DFT results

Within LDA, ordered W0.25Mo0.75N (P3m1) (P3m1 ordering, 12% unlike pairs) is found to have a V/N of 10 Å³ per atom.
WSiC2 (P3m1) was studied in MACE-MPA-0 (machine-learned potential) (remark: without LO-TO splitting), where its ω_max(Γ) equals 741 cm⁻¹.
Si3C2Ge (P3m1) (at 2 GPa) was studied in LAK, where its electronic density of states near the Fermi level (within about 0.2 eV) equals 0.212 states/eV per atom.
Within r2SCAN, Nb4VC5 (R-3m) is found to have an electronic density of states near the Fermi level (within about 0.2 eV) of 0.406 states/eV per atom.
Al2GaLuO6 (C2/m) was studied in r2SCAN, where its calculated band-gap energy equals 4.0 eV.
GaIn3Cu4O8 (P2/m) was studied in LDA, where its electron effective mass m* equals 0.44 m_e.
SnZrSr2O6 (P4/mmm) was studied in PBE (remark: doubtful: it includes the strain energy of another functional's geometry), where its E_f equals -2.8 eV per atom.
CeB2C2 (P4/mbm) was studied in PET-OMat-S (machine-learned potential), where its E_f equals -0.5 eV per atom.
Within PBEsol, InNaS2 (R-3m) (+3% equibiaxial strain in (0001)) is found to have a calculated direct gap E_g,dir of 1.818 eV.
Within PBEsol, Li6S2HI (C2) is found to have a V/N of 18 Å³ per atom.
WC-type tungsten mononitride ([11-20] axis strained uniaxially by +1.5%) was studied in PBE, where its V/N equals 10 Å³ per atom. Experiment gives unstrained WN (P-6m2) a volume of 10.23 Å³/atom (diffraction).
VFeSb (F-43m) was studied in WC, where its compression modulus equals 171 GPa.